With r²SCAN, we obtain for orthorhombic nickel monosilicide (space group Pnma) a volume per atom of 12 Å³ per atom. Measurements on it find a volume of 12.09 Å³/atom (diffraction).
With r²SCAN, we obtain for tungsten-site tantalum (Ta_{W}) in scheelite strontium tungstate (space group I41/a) (1 in every 4 substituted) a lattice parameter a of 5.459 Å, a lattice constant c of 11.88 Å, a doped-site bond distance d_avg, averaged over the 4 nearest neighbours of 1.869 Å and a relative change in volume per atom of -0.040 %.
With PET-OMat-S (machine-learned potential), we obtain for the (110) surface of In (space group Im-3m) (13.1 Å film) a γ_surf of 0.3 J m-2. As measured, In (phase not stated) has a mean surface energy of 0.674 J/m² (high temperature, printed temperature unit doubtful).
With GGA-PBE, we obtain for TiTaC2 (space group R-3m) a N(E) within ~0.4 eV of E_F of 0.289 states/eV per atom.